Computed values

MACE-MPA-0 (machine-learned potential) gives Al5As3PSb (space group Cm, monoclinic) a volume of 23.8 Å³/atom. DFT (PBEsol) gives CdNaPS4 (space group I-4, tetragonal) a volume of 26.1 Å³/atom. HSEsol predicts that Au4Zr (space group I4/mmm, tetragonal) (remark: doubtful: a reported test of magnetic order or of stability may not show what is said of it) has a volume of 17.8 Å³/atom. DFT (PBEsol) gives Co4Ni (space group C2/m) a volume of 10.4 Å³/atom. SevenNet-0 (machine-learned potential) gives Al4As4GaP (space group Imm2, orthorhombic) a volume of 23.0 Å³/atom. DFT (PBEsol) predicts that ilmenite-type zinc metatitanate has a volume of 10.2 Å³/atom. DFT-LDA predicts that As5BiSb2Te6 (space group Pm, monoclinic) (remark: doubtful: it relaxed to a cell whose proportions differ from the given one's by over 8%) has a volume of 27.3 Å³/atom. r2SCAN+SOC predicts that Al4La3 (space group Immm, orthorhombic) has a volume of 28.2 Å³/atom. DFT (PBEsol) gives Al2Pt5Zn (space group Cmmm, orthorhombic) a volume of 14.3 Å³/atom. In the lab, Mg2Si (Fm-3m) shows a volume of 21.22 Å³/atom (diffraction). PET-OMAD-S (machine-learned potential) gives Mg2Si (magnesium silicide) (space group Pnma, orthorhombic) a volume of 19.3 Å³/atom. DFT-LDA gives AlAs8Ga4In2Sc (space group Pm, monoclinic) a volume of 24.2 Å³/atom. PET-MAD-S 1.6 (machine-learned potential) predicts that Ba3Br4Mg2S4Sr (space group Amm2, orthorhombic) has a volume of 28.8 Å³/atom. DFT (PBEsol) predicts that CaCl2-type platinum dioxide has a volume of 10.7 Å³/atom. hybrid DFT (HSE06) gives BiGeNaTe3 (space group P3m1, trigonal) a volume of 30.9 Å³/atom. EAM (force field) gives Al3CoNi4 (space group Cmmm, orthorhombic) (remark: doubtful: it relaxed to a cell whose proportions differ from the given one's by over 8%) a volume of 11.6 Å³/atom. DFT-LDA gives TlHgInBrCl5 (space group P1) (remark: doubtful: it relaxed to a cell whose proportions differ from the given one's by over 8%) a volume of 27.6 Å³/atom. DFT (r2SCAN) predicts that Mg4NbPd5 (space group P4/mmm, tetragonal) has a volume of 15.7 Å³/atom. DFT (r2SCAN) gives CaFeRuSiP (space group Imm2) a volume of 15.5 Å³/atom. PET-OMat-S (machine-learned potential) gives GaInLa2 (space group Fm-3m, cubic) a volume of 29.1 Å³/atom. hybrid DFT (HSE06) predicts that MoO3Y (space group Pnma, orthorhombic) (remark: not the ground state) has a volume of 12.2 Å³/atom. HSE12s gives LaIrPd (space group Imma) a volume of 19.2 Å³/atom. DFT (r2SCAN) predicts that Co3Fe5Pt2 (space group P4/mmm, tetragonal) has a volume of 12.4 Å³/atom. MACE-MPA-0 (machine-learned potential) gives Ga2O2Sc5Y (space group Amm2, orthorhombic) a volume of 17.6 Å³/atom. optPBE-vdW gives InLiNb2Ru4 (space group P4/mmm, tetragonal) a volume of 15.4 Å³/atom. PET-OMAD-S (machine-learned potential) predicts that AgAl3 (space group P4/nmm, tetragonal) has a volume of 16.2 Å³/atom. DFT (PBEsol) predicts that IrRh2VY2 (space group C2/m, monoclinic) has a volume of 17.3 Å³/atom. DFT (r2SCAN) predicts that Ba3Mg6Pt3Ag2Au (space group Fmm2) has a volume of 24.3 Å³/atom. DFT (PBEsol) gives MgTi (space group P4/nmm, tetragonal) a volume of 19.0 Å³/atom. DFT (PBEsol) gives Pd2PtTi (space group P4/mmm, tetragonal) a volume of 14.6 Å³/atom. DFT (r2SCAN) gives BaO3Sb (space group C2/m, monoclinic) a volume of 15.2 Å³/atom. DFT (PBEsol) predicts that Ga3PtZr4 (space group P4/mmm, tetragonal) has a volume of 18.0 Å³/atom. PET-OMat-S (machine-learned potential) predicts that VCoNi2Si5 (space group Imm2) has a volume of 13.2 Å³/atom.